Computed values

| Crystal | Space group | expt. | Functional | Calculated band gap [eV] |
|---|---|---|---|---|
| SnNi2Sc2 | P4/mbm, no. 127 | - | DFT (PBEsol) | 0.00 |
| ZnHg3Mg8S12 | P1, no. 1 | - | r2SCANh | 2.97 |
| chalcopyrite SnMgAs2 | I-42d, no. 122 | - | HSEsol | 1.28 |
| Ti3Y4O12 | R-3, no. 148 | - | HSE06 hybrid DFT | 4.42 |
| Bi2Ba5O2 | P4/mmm, no. 123 | - | r2SCAN+rVV10 | 0.48 |
| CdP4 | P21/c | band gap = 0.91 eV | HSE06 hybrid DFT | 0.96 |
| Cs2SbF5 | Cmcm, no. 63 | - | DD-r2SCANH with spin-orbit coupling | 8.45 |
| half-Heusler RuNbSb | - | - | G0W0 with spin-orbit coupling | 0.58 |